ScHfCoZn [No. 99], AFM stacking of FM (001) layers by TASK (remark: doubtful) -> maximum local spin moment 1.339 μ_B
2H-cuprous chromite, (0001)-plane biaxial strain: +0.75% by HSE06 -> maximum local spin moment 2.898 μ_B [experimental value: CuCrO2 (R-3m): ordered moment = 2.8 μB (for Cr, give or take 0.2, the largest moment of an elliptical helix, at 5 K, by neutron diffraction, on a single crystal)]
NaBaVF6 [No. 149], (0001)-plane biaxial strain: +0.5% by rSCAN -> maximum local spin moment 1.821 μ_B
CsYMnCl6 [No. 149] by PBEsol+SOC -> maximum local spin moment 4.444 μ_B, maximum magnitude of the site-projected orbital moment 0.003 μ_B
Ca2VCrF10 [No. 2], under 6 GPa by r2SCAN -> maximum local spin moment 2.869 μ_B
gadolinium vanadate [No. 141], -2.4% axial strain along [001] at fixed cross-section by HSE06 -> maximum local spin moment 6.841 μ_B
TlCoF3 [P4/mmm] by SCAN -> maximum local spin moment 2.762 μ_B
Y3Ni2MnAl3 [No. 189], collinear up-up-down state by WC -> maximum local spin moment 2.652 μ_B
beta-oxygen [No. 166], under 1 GPa by TPSS -> maximum local spin moment 0.802 μ_B
Na2OsCl6 [R-3] by HSE06 -> maximum local spin moment 1.622 μ_B
Na2NiPbO4 [No. 10] by r2SCAN -> maximum local spin moment 1.674 μ_B
ordered MnSe0.5Te0.5 [No. 59], lattice fixed to that of Cd2SeTe by HSE06 -> maximum local spin moment 4.600 μ_B
Ti3CoS6 [No. 146], 55% unlike-species pairs, R3 ordering by r2SCAN -> maximum local spin moment 1.949 μ_B, energy per atom referenced to the R-3 atomic arrangement 33.66 meV atom⁻¹
FeAg3F7 [No. 65], [100]–[001] shear strain: +1.8% by HSE06 -> maximum local spin moment 4.353 μ_B
LiMnC2O6 [No. 148] by PBEsol+SOC -> maximum local spin moment 3.688 μ_B, maximum magnitude of the site-projected orbital moment 0.016 μ_B
EuCuSF [No. 129], +2% axial strain along [001] at fixed cross-section by HSE06 -> maximum local spin moment 6.710 μ_B
C32H22CuN8O4S4 [No. 1], under 2 GPa by LDA+U -> maximum local spin moment 0.300 μ_B
Co2Te [No. 63] by HSE06+D3(BJ) -> maximum local spin moment 1.896 μ_B
FeTaNbO6 [No. 8], parallel spin configuration by HSE06 -> maximum local spin moment 3.687 μ_B
Pb2ErSbO6 [No. 225] by mBEEF -> maximum local spin moment 2.670 μ_B
MnIrO4 [No. 10] by HSE06 (remark: doubtful) -> maximum local spin moment 3.175 μ_B
TiHf2TaO8 [C222] by r2SCAN (remark: not the ground state) -> maximum local spin moment 0.725 μ_B
double perovskite LiLa2RuO6, (001)-plane biaxial strain: -1.2% by PBEsol -> maximum local spin moment 1.858 μ_B, median of the energy distribution of optical transitions 5.937 eV, E_strain 2.204 meV atom⁻¹, mean in-plane stress (negative in compression) -2.216 GPa [experimental value: unstrained LiLa2RuO6 (P21/c): ordered moment = 2.2 μB (powder, for Ru, neutron diffraction)]
MnCr2SiSe6 [No. 146], (0001) biaxial strain, ε∥ = +2%, ε⊥ = 0 by r2SCAN -> maximum local spin moment 4.449 μ_B, E_strain 9.225 meV atom⁻¹, mean in-plane stress (negative in compression) 3.430 GPa